Simulation summary

When NiRu in Pm-3m is calculated with revTPSS, the enthalpy of formation is 0.27 eV per atom.
We ran r²SCAN+D3(BJ) on C6H5NO3 in P21/m (under 2 GPa) and found that its atomic volume is 8.7 Å3/atom. In the lab, C6H5NO3 (P21/m) at ambient pressure shows a volume of 9.91 Å³/atom (125 K, diffraction).
When Sn2Re2Se5Te3 in P3m1 (at 4 GPa) is calculated with r²SCAN+rVV10, the ΔV/V is -7.745 %.
We ran N12 on IrO6PdSr in P312 and found that its magnetic moment is 0.33 Bohr magnetons per atom.